Calculated properties

Mg2PtAg (#65) by GGA-PBEsol (remark: doubtful: it relaxed to a cell whose proportions differ from the given one's by over 8%) -> volume 16.3 Å3/atom
Ba4AgAu3Sb4 (C2) by PET-MAD-S 1.6 (machine-learned potential) -> volume 31.6 Å3/atom
Na2ZnSnS4 (#121) by GGA-PBEsol -> static dielectric constant 7.5
LiYSe2 (#141) by PBEsol on HSE06 bands with spin–orbit coupling -> electron mobility (directional average, 300 K) 56.21 cm² V⁻¹ s⁻¹, electron mobility in the ab plane at room temperature 71.61 cm² V⁻¹ s⁻¹, c-axis electron mobility at room temperature 25.41 cm² V⁻¹ s⁻¹, Tr(μh)/3 at room temperature 42.12 cm² V⁻¹ s⁻¹, hole mobility in the ab plane at room temperature 38.04 cm² V⁻¹ s⁻¹, hole mobility parallel to c at room temperature 50.27 cm² V⁻¹ s⁻¹
Ga3AlPAs3 (#25), biaxially strained by +0.5% in the (001) plane by r²SCAN -> lowest zone-centre optic mode frequency (negative when imaginary) 77.84 cm-1, one-third of the trace of the high-frequency dielectric tensor 10.15, directionally averaged long-wavelength refractive index 3.186
In2Ga2AsP3 (#160), external pressure of 2 GPa by SOGGA -> volume 22.6 Å3/atom
BaGe2I6 (#166) by r²SCAN -> me* 0.35 m_e
Pb2SSeTe2 (#5) by r²SCAN (remark: doubtful: it includes the strain energy of another functional's geometry) -> ΔEf -0.14 eV per atom
In4Al2P3Sb3 (P3m1), +1.6% uniaxial strain along [11-20] by GGA-PBEsol -> lowest zone-centre optic mode frequency (negative when imaginary) 25.99 cm-1
InB2P2Sb (#156) by HSE -> ΔEf 0.19 eV per atom
GeSi4C5 (I-4m2) by GFN1-xTB (tight binding) -> theoretical band-gap energy 2.03 eV
Mn3Mg2STe4 (#160) by LDA (remark: not the ground state) -> net magnetic moment μ 1.50 μ_B/atom
Mo2AsP (Pmc21) by GGA-PBEsol -> DOS within ~0.2 eV of EF 0.553 states/eV per atom, G_Hill 105.1 GPa, Young's modulus (Voigt–Reuss–Hill average) 269.0 GPa, ν_VRH 0.279, isotropic aggregate VP 6.460 km s⁻¹, S-wave velocity of the polycrystalline material 3.575 km s⁻¹
BaCdAu2Zn (F222) by GGA-PBEsol -> a-axis lattice constant 6.174 Å, b 6.222 Å, lattice parameter c 12.25 Å, crystal density 10.01 g/cm3, mean distance to the closest neighbouring atom 2.875 Å, mean interatomic distance between cadmium and its 4 nearest neighbouring atoms 2.746 Å
Cu3Sn (#194), biaxially strained by +2% in the (0001) plane by r²SCAN -> a-axis lattice constant 5.647 Å, lattice parameter c 4.166 Å, crystal density 8.929 g/cm3, mean distance to the closest neighbouring atom 2.606 Å, d_min(Cu–first shell) 2.565 Å, d_max from Cu to its first coordination shell 3.054 Å [experimental value: unstrained Cu3Sn (orthorhombic Cu3Ti type, Pmmn): density = 8.9 g/cm³]
Cd2MgHg2ZnS6 (#8) by r²SCAN -> theoretical band-gap energy 1.25 eV
Zr2Sn (#194) by GGA-PBEsol -> ΔEf -0.56 eV per atom
L12 Mn3Ge (#221), +2% biaxial (001) strain at constant perpendicular cell length by GGA-PBEsol -> lowest zone-centre optic mode frequency (negative when imaginary) 172.6 cm-1
Pt2CuSi (#123) by AM05 -> DOS within ~0.2 eV of EF 0.360 states/eV per atom, Fermi-surface average of vF 6.166 10⁵ m/s
LuSc2S4 (#12) by HSE -> ΔEf -2.19 eV per atom
CdZn3GeO6 (#160) by GGA-PBEsol -> volume 11.8 Å3/atom
2H-WSe2 (P63/mmc) by SOGGA -> theoretical Eg (direct) 1.580 eV [experimental value: smallest direct gap = 1.62 eV (spectroscopic ellipsometry)]
MgHg4Se2Te3 (#119) by HSE -> theoretical Eg (direct) 0.232 eV
NiPbO3 (R3c) by HSE (remark: doubtful: the cells may be in different spin or electronic states, so their differences needn't come from the stated change) -> theoretical band-gap energy 0.00 eV
Zn8S3Se5 (R3m) by HSEsol -> volume 21.2 Å3/atom
ordered Si0.5Ge0.5O2 (#8) by rigid-ion Morse (force field) (remark: doubtful) -> volume 19.6 Å3/atom
Na2SiSeO6 (#146) by r²SCAN -> volume 10.5 Å3/atom
InAlPAs (#160), biaxially strained by -1% in the (0001) plane by r²SCAN -> perpendicular strain ε⊥ along the (0001) normal 0.541 %
CuAuZnGeTe4 (#82) by r²SCAN -> ΔEf -0.19 eV per atom
PbSnS2 (#186) by r2SCAN+rVV10 -> volume 30.1 Å3/atom
AgAuS2 (#12), uniaxial strain ε = +1% along [100] by rVV10 (remark: without LO-TO splitting) -> highest Γ-point phonon frequency 303 cm-1
La5TiIn2N2 (#139) by r²SCAN -> volume 24.9 Å3/atom